{"compound": "Ga4SbAs3", "space_group": "P-43m", "method": "PBE", "volume [Å³/atom]": 25.6}
{"compound": "rhombohedral Mn2CrFe3O8", "space_group": "#166", "method": "PBE+U", "volume [Å³/atom]": 11.4}
{"compound": "GeSi7", "space_group": "Amm2", "system": "-0.5% uniaxial strain along [001]", "method": "Tersoff (force field)", "volume [Å³/atom]": 20.3}
{"compound": "monoclinic TaNb3As2Bi2", "space_group": "#8", "system": "-1.5% biaxial strain in the (010) plane", "method": "PBEsol", "volume [Å³/atom]": 19.4}
{"compound": "Sc5SbSe2Te7", "space_group": "P3m1", "method": "rVV10", "volume [Å³/atom]": 29.7}
{"compound": "hexagonal BN (boron nitride)", "space_group": "#194", "method": "rVV10", "volume [Å³/atom]": 9.2, "expt.": "volume = 9.04 Å³/atom (diffraction)"}
{"compound": "monoclinic Mg2SiGeO6", "space_group": "#8", "method": "PET-MAD-S 1.6 (machine-learned potential)", "volume [Å³/atom]": 9.6}
{"compound": "1T-tantalum diselenide", "method": "PBE+D3(BJ)", "volume [Å³/atom]": 20.9, "expt.": "TaSe2 (P63/mmc): volume = 21.67 Å³/atom (diffraction)"}
{"compound": "trigonal Se (selenium)", "space_group": "#152", "method": "PET-OMat-S+D3(BJ) (machine-learned potential)", "volume [Å³/atom]": 25.3, "expt.": "volume = 27.26 Å³/atom (diffraction)"}
{"compound": "orthorhombic V12AlSn3", "space_group": "#47", "system": "at 5 GPa", "method": "PBE", "volume [Å³/atom]": 14.5}
{"compound": "cubic PbZrO3", "space_group": "Pm-3m", "system": "started as Pm-3m", "method": "MACE-MPA-0 (machine-learned potential)", "volume [Å³/atom]": 14.9, "expt.": "PbZrO3 (Pbam): volume = 14.27 Å³/atom (100 K, diffraction)"}
{"compound": "trigonal Mg4GeSiO8", "space_group": "#156", "system": "-1.5% biaxial strain in the (0001) plane", "method": "rigid-ion Morse (force field)", "volume [Å³/atom]": 10.8}
{"compound": "orthorhombic Au5CuSn2", "space_group": "#25", "method": "PBE", "remark": "doubtful: it relaxed to a cell whose proportions differ from the given one's by over 8%", "volume [Å³/atom]": 18.7}
{"compound": "hexagonal RbScO2", "space_group": "#194", "system": "-1.5% biaxial strain in the (0001) plane", "method": "PET-MAD-S 1.6 (machine-learned potential)", "volume [Å³/atom]": 14.3, "expt.": "unstrained RbScO2 (P63/mmc): volume = 14.63 Å³/atom (diffraction)"}
{"compound": "hexagonal HfNbP2", "space_group": "#187", "system": "+0.75% uniaxial strain along [1-100]", "method": "MACE-MPA-0 (machine-learned potential)", "volume [Å³/atom]": 16.9}
{"compound": "A7 antimony", "method": "LDA", "volume [Å³/atom]": 28.9, "expt.": "volume = 30.14 Å³/atom (diffraction)"}